Volume: theory against experiment

stannite Cu2HgSnSe4 (I-42m). Calculations give 24.22 Å³/atom with PBEsol, 23.59 Å³/atom with LDA and 24.68 Å³/atom with r2SCAN. Experiment gives 24.25 Å³/atom (diffraction).

CHO (P-1). Calculations give 8.95 Å³/atom with r2SCAN+rVV10. Experiment gives 9.64 Å³/atom (160 K, diffraction).

EuGa2 (Imma). Calculations give 22.34 Å³/atom with PBE and 21.87 Å³/atom with r2SCAN. Measurements give 22.55 Å³/atom (293 K, diffraction) and 22.42 Å³/atom (diffraction).

CuHgSCl (Pbam). Calculations give 21.92 Å³/atom with r2SCAN+rVV10. Experiment gives 22.36 Å³/atom (diffraction) and 22.36 Å³/atom (diffraction).